DFT results

r2SCAN+rVV10 gives C6H7CdI2NO (P-1) a 2p orbital population per C atom (occupied states) of 2.7, an occupied C 2p band centre relative to the VBM of -5.03 eV, a 2p orbital population per O atom (occupied states) of 4.7, an occupied O 2p band centre relative to the VBM of -3.57 eV, a 5p orbital population per I atom (occupied states) of 5.6 and an occupied I 5p band centre relative to the VBM of -1.00 eV.
r2SCAN predicts that BaRu6O12 (#85) has a net magnetization of 0.00 μB per atom.
r2SCAN predicts that τ-Co23B6 has a net magnetization of 1.19 μB per atom.
r2SCAN gives Na3TmSc2Se6 (#12) an electron m* (∥ b) of 0.57 m_e, a m_e* at 4° from a of 0.62 m_e and an effective mass of electrons at an angle of 4° to the normal of the ab plane of 1.1 m_e.
r2SCAN gives TaRhSi (#62) a real part of the dielectric function at 633 nm of 7.8 and an imaginary relative permittivity (2nk) at 633 nm of 28.
r2SCAN gives Sr2IrIn2 (C2/m) an absorption cross section per unit volume of a small sphere in water from 400 to 700 nm of 24 μm²/μm³ and an absorption cross section per unit volume of a small sphere in water from 700 to 1350 nm of 8.0 μm²/μm³.
r2SCAN gives CaMg14Hf (P-6m2) a PDOS(E_F) of calcium 3d orbitals per eV per atom of Ca of 0.76 and a PDOS(E_F) of hafnium 5d orbitals per eV per atom of Hf of 2.18.
r2SCAN+U predicts that BaFe2IrO6(O2) (#12) has an average volume of barium atoms by Bader partitioning of 24.2 Å3, an average volume of iron atoms by Bader partitioning of 8.9 Å3, an average volume of iridium atoms by Bader partitioning of 10.5 Å3 and an average volume of oxygen atoms by Bader partitioning of 12.9 Å3.
r2SCAN predicts that Ag2Ga2Se3S (#5) has a C46 of -1.9 GPa.
r2SCAN predicts that MgPd4Sb (C2/m) has a nearest-neighbour bond length d(Mg–Pd) of 2.74 angstrom and a nearest-neighbour bond length d(Pd–Sb) of 2.76 angstrom.
r2SCAN gives Mg2Rh4GaSi (#123) a V_zz at the Rh nucleus of -0.80 ×10²¹ V/m², an EFG asymmetry parameter η at the Rh site of 0.65, a V_zz at the Ga nucleus of 0.03 ×10²¹ V/m² and a V_zz at the Si nucleus of 0.00 ×10²¹ V/m².
r2SCAN gives skutterudite iron triantimonide a bulk modulus K of 72 GPa. In experiments on FeSb3 (Im-3), the bulk modulus is 86 GPa (skutterudite (CoAs3 type), powder, high-pressure XRD).